MnP-type PtGe in Pnma, (100) surface, 8.7 Å film
functional: DFT-PBE
work function: 4.80 eV

rhombohedral CdGeP2 in R3m
functional: DFT-PBEsol
lattice constant a: 4.008 Å
lattice constant c: 19.59 Å

(0001)-oriented hexagonal Mg3Au surface in P63/mmc, 8.5-Å-thick slab
functional: PET-MAD-S 1.6 (machine-learned potential)
surface energy: 0.94 J/m2

trigonal Ti3VSi2C2 in P3m1, neutral C vacancy defect (next to 3 Ti and 3 V), 32 atoms per supercell
functional: DFT-r2SCAN
remark: doubtful: the average over energy may be far from the value at the Fermi level itself, and can even change the other way
density of states within about 0.4 eV of the Fermi level: 0.502 states/eV per atom

(11-20)-oriented rhombohedral GaAlN2 surface in R3m, 9.4-Å-thick slab
functional: LAK
ionization potential: 5.87 eV

(110)-oriented β-GaN surface, 11.1-Å-thick slab
functional: PBE0@PBE
calculated smallest direct gap: 3.493 eV
measured: bulk GaN (sphalerite, F-43m): band gap = 3.27 eV

TiO, (10-11) film, ~7 Å thick, outermost O replaced by N
functional: DFT (LDA)
remark: doubtful
work function: 3.99 eV

hexagonal MoSSe in P-6m2, As replacing Se, 1 out of 8
functional: r2SCAN+D3(BJ)
substitution energy: 1.67 eV

TiTa2Nb2N5 in C2/m
functional: DFT-r2SCAN
density of states within about 0.4 eV of the Fermi level: 0.345 states/eV per atom

(001)-oriented monoclinic FeTi2S4 surface in C2/m, 15.2-Å-thick slab
functional: DFT-PBEsol
density of states within about 0.2 eV of the Fermi level: 0.501 states/eV per atom

beta-SiC, In replacing Si, 1 out of 27
functional: DFT-PBEsol
lattice constant a: 4.383 Å
mean distance from the doped site to its 4 nearest neighbours: 2.119 Å
change in volume per atom: 1.800 %

CuPt-type InAlP2
functional: DFT-PBEsol
lattice constant a: 4.009 Å
lattice constant c: 19.65 Å
density: 3.711 g/cm³
mean distance to the nearest neighbour: 2.408 Å
shortest distance between two atoms: 2.356 Å

delta′-NbN in P63/mmc, (10-10) surface, 5.2 Å film
functional: BLYP
work function: 2.68 eV
measured: NbN (phase not stated): work function = 3.92 eV

scheelite-type ZrSiO4
functional: DFT-PBEsol
calculated widest gap near the Fermi level: 4.263 eV
calculated gap between filled and empty levels: 4.263 eV
measured: ZrSiO4 (I41/amd): band gap = 7.1 eV (estimate from synchrotron-excited luminescence spectra)

Fe3Ge in Pm-3m, (111) surface, 6.3 Å film
functional: DFT-r2SCAN
magnetic moment: 1.95 μB/atom

trigonal Pt2S2SeTe in P3m1, P replacing S (site 2 of 2), 1 out of 8
functional: PBE+D3(BJ)
lattice constant a: 3.751 Å
lattice constant c: 9.534 Å
mean distance from the doped site to its 3 nearest neighbours: 2.457 Å
change in volume per atom: -0.608 %